First-principles data

r²SCAN gives Pb2Ti4O9F2 (C2/m) (+1% biaxial strain in the (010) plane) a hole effective mass (harmonic mean over directions) of 2.563 m₀, a total energy per atom referenced to zero strain of 1.180 meV per atom and a mean in-plane stress σ∥ (positive = tensile) of 1.861 GPa.
r²SCAN predicts that In3AlP2Sb2 (No. 6) has a density of 4.886 g/cm^3, a mean NN distance of 2.583 Å, a length of lattice vector a of 7.478 Å, a b-axis lattice constant of 4.311 Å, a c lattice constant of 7.562 Å and an interaxial angle β in the conventional cell of 109.3 °.
r2SCAN+D3(BJ)-ATM predicts that Pd4In3 (No. 148) has a calculated Eg of 0.00 eV.
HSE gives PVO4 (No. 63) a density of 4.013 g/cm^3, a mean NN distance of 1.700 Å, a length of lattice vector a of 5.228 Å, a b-axis lattice constant of 8.654 Å, a c lattice constant of 5.339 Å and a mean P-site bond distance (CN = 6) of 1.721 Å. In the lab, it shows a = 5.232, b = 7.774, c = 6.285 Å (diffraction, on the paper's own axes).
PET-MAD-S 1.6 (machine-learned potential) gives Pt5Ga3 (No. 55) (under uniaxial strain of -1% in the [001] direction) a total energy per atom referenced to zero strain of 0.431 meV per atom and a tension-positive uniaxial stress of -0.911 GPa.
PBEsol+DMFT gives NaMoIn2F6 (No. 139) a largest persistent d-electron local moment in the paramagnet of 2.861 Bohr magnetons and a maximum short-time (τ = 0) d-shell moment of 2.956 Bohr magnetons.
HSE predicts that ScNiO3 (Pnma) (spins alternating (110) planes) has a calculated smallest direct gap of 2.377 eV and a highest spin magnetic moment among all atomic sites of 0.817 Bohr magnetons.
GGA-PBEsol predicts that Cu2CoSnS4 (Fmm2) (-3% uniaxial strain along [010]) has a magnetization M of 0.00 μB per atom.
SevenNet-l3i5 (machine-learned potential) predicts that NaLiGeTeO6 (No. 146) has a G_VRH of 33.46 GPa, a modulus of elasticity (Hill average) of 83.77 GPa, an elastic stiffness c11 of 212.8 GPa, an elastic stiffness c12 of 87.92 GPa, an elastic stiffness c13 of 12.43 GPa and an elastic stiffness c33 of 40.32 GPa.
HSE06+D3(BJ) gives C18H14N2S4 (No. 14) ((100)-plane biaxial strain: +1%) a calculated smallest direct gap of 3.174 eV, a total energy per atom referenced to zero strain of 0.135 meV per atom and a mean in-plane stress σ∥ (positive = tensile) of 0.196 GPa.
HSE gives Ir4AgCu (No. 38) a formation energy from the elements of 0.39 eV per atom.
GGA-PBEsol gives CoS2O7 (P-1) a highest spin magnetic moment among all atomic sites of 2.633 Bohr magnetons.
vdW-DF2 gives MgTl2HfTe4 (P42/mcm) an average volume per atom of 37.6 Å^3/atom.
r2SCAN+D3(BJ) predicts that C2H3AuClN (P21/m) (at 2 GPa) has an average volume per atom of 12.2 Å^3/atom.
HSE gives Ba3V2O3S4 (No. 173) (remark: doubtful) a calculated Eg of 0.93 eV.
vdW-DF gives Cu6MgGe (P4/mmm) a calculated Eg of 0.00 eV.
r²SCAN gives Fe6SnSi (P4/mmm) (+1.2% uniaxial strain along [110]) an electronic DOS in a window of about ±0.2 eV centered on the Fermi energy of 0.689 states/eV per atom, a spin polarization ratio near the Fermi energy of -46.26 % and a highest spin magnetic moment among all atomic sites of 2.730 Bohr magnetons.
r²SCAN gives Au2Cu3 (R-3m) (on the lattice of Au2Ag3) a mean NN distance of 2.781 Å and a mean Cu-site bond distance (CN = 12) of 2.883 Å.
HSE predicts that ZrCrAl6 (No. 123) has a magnetization M of 0.32 μB per atom.
GGA-PBEsol predicts that In4GaP4Sb (No. 44) has a G_VRH of 29.63 GPa, a modulus of elasticity (Hill average) of 76.78 GPa, a VRH Poisson's ratio of 0.295, an empirically predicted hardness HV of 4.475 GPa, a longitudinal wave velocity of the polycrystalline aggregate of 4.533 km/s and a speed of sound (shear waves, polycrystal) of 2.442 km/s.
PET-OMat-S (machine-learned potential) gives Au2Sn3Pb (No. 224) a formation energy from the elements of -0.12 eV per atom.
GGA-PBEsol predicts that KNaTl2Cl8 (No. 82) (under uniaxial strain of -2% in the [100] direction) has a total energy per atom referenced to zero strain of 0.633 meV per atom and a tension-positive uniaxial stress of -0.326 GPa.
GGA-PBEsol predicts that Mg2SnSiAs4 (I-4) (+2% biaxial strain in the (100) plane, other dimensions held) has an absorption edge at α = 10 μm⁻¹ of 1.675 eV, a reflectivity at 589 nm of 41.70 %, a real part of the complex refractive index at 589 nm of 3.869, an extinction coefficient at 589 nm of 1.684, a real part of the complex refractive index at 193 nm of 1.107 and an extinction coefficient at 193 nm of 2.360.
SevenNet-0 (machine-learned potential) gives PtRhNi (No. 156) a formation energy from the elements of 0.08 eV per atom.